Compound, Symmetry, Case, Method, Calculated minimum direct band gap [eV], experiment
hexagonal lithium iodide, -, "(0001) biaxial strain, ε∥ = -2.25%, ε⊥ = 0", GW (G₀W₀@PBE), 6.474, "LiI (P63mc): optical gap = 6.12 eV (film, exciton spectrum)"
brizziite (sodium metaantimonate), -, "(0001) biaxial strain, ε∥ = +1%, ε⊥ = 0", LDA, 2.616, "unstrained NaSbO3 (ilmenite, R-3): band gap = 3.6 eV"
ZrO2, Pbcn, -, HSE06, 6.060, "ZrO2 (monoclinic, P21/c): smallest direct gap = 5.3 eV (electron energy loss spectroscopy)"
SnGe3Se4, Pm, -0.75% [010] uniaxial strain, GW (G₀W₀@PBE), 1.147, -
KLaTi2O6, I-42m, -, r²SCAN, 2.418, -
Mg3Zn2S5, Immm, -, rSCAN, 1.861, -
baddeleyite-type TaNO, -, -, PBEsol, 2.099, "smallest direct gap = 2.67 eV (powder, optical)"
lanthanum orthoniobate, P-4m2, -, HSE06@PBE, 3.981, "LaNbO4 (monoclinic fergusonite, C2/c): band gap = 4.35 eV (powder, UV-vis diffuse reflectance)"
BaHf2O5, C2/m, +1.5% [010] uniaxial strain, PBE, 3.836, -
Ba3ZnP2S, P4/mmm, -, HSE06@PBE, 1.502, -
WMoO6, P4cc, -, HSE06@PBE, 2.462, -
BaAg2S2, P-3m1, (10-10)-plane biaxial strain: +1.5%, PBE+D3(BJ), 0.838, -